Compound	Symmetry	Case	expt.	Functional	Remark	Result
Sr₂Ni₂Si₅Ge	Amm2	under an applied pressure of 4 GPa	-	r2SCAN	-	volume 16.7 Å³ per atom
LuCuO2	R-3m	-	-	PBEsol	-	polarization-averaged long-wavelength refractive index 2.281; birefringence (ne − no) -0.155
MgGa₂Se₂Te₂	C2	-	-	PBEsol	-	mean clamped-ion dielectric constant 8.161; polarization-averaged long-wavelength refractive index 2.857
Cu2NiSiO4	P2/m	-1.6% uniaxial strain along [001]	-	AM05+U	-	volume 9.7 Å³ per atom
CaGeSi	Imma	-	-	HSE06	-	E_f -0.20 eV per atom
MgRh₂CuB	P4/mmm	in the MgRh₂PtB lattice	-	LDA	-	electronic density of states near the Fermi level (within about 0.2 eV) 0.204 states/eV per atom
L1₁-ordered PtCu	-	-	-	r2SCAN	-	lowest q = 0 optical phonon frequency ν_opt (minus sign if imaginary) 111.9 cm-1
Nb₄SiGeC₂	P6̄m2	-	-	PET-OMat-S (machine-learned potential)	-	Hill-averaged shear modulus GH 109.4 GPa; Hill Young's modulus EH 276.1 GPa; elastic stiffness constant C11 303.6 GPa; elastic stiffness constant C12 111.0 GPa; elastic stiffness constant C13 150.2 GPa; elastic stiffness constant C33 318.4 GPa
Ga2Al4N3As3	Cm	+1.6% uniaxial strain along [100], other dimensions held	-	HSE06	doubtful: this method may have relaxed the cell to another structure than the given one	theoretical direct gap Eg,dir 0.553 eV; energy difference ΔE with respect to the unstrained lattice -1.655 meV per atom; uniaxial stress σ (positive in tension) -3.571 GPa
Sn₃PbSi₂	Imm2	+3.6% equibiaxial strain in (100), other strain components zero	-	PBEsol+D3	-	electronic density of states near the Fermi level (within about 0.2 eV) 0.160 states/eV per atom
NaInRuH6	P312	-	-	HSE06	-	theoretical direct gap Eg,dir 3.327 eV
SrYPt₂	Amm2	-	-	PET-MAD-S 1.6 (machine-learned potential)	-	volume 24.0 Å³ per atom
CaInO₂Br	C2/m	-	-	HSE06	-	lowest q = 0 optical phonon frequency ν_opt (minus sign if imaginary) 57.68 cm-1
orthorhombic GeS	-	[001] axis strained by +1.6%, remaining dimensions unchanged	unstrained GeS (Pnma): smallest direct gap = 1.6 eV (single crystal, room-temperature absorption)	r2SCANh	-	theoretical direct gap Eg,dir 1.940 eV
chalcopyrite CdSnAs₂	-	-	-	LDA	doubtful: differences from other cells or methods may come from unequal k-meshes, smearings or other settings; without LO-TO splitting	ω_max(Γ) 227 cm-1
CdHgZn₂Se₄	P3m1	applied [112̄0]–[11̄00] shear of +2.25%	-	HSE06	-	theoretical direct gap Eg,dir 1.019 eV; energy difference ΔE with respect to the unstrained lattice 0.789 meV per atom; stress in shear 0.428 GPa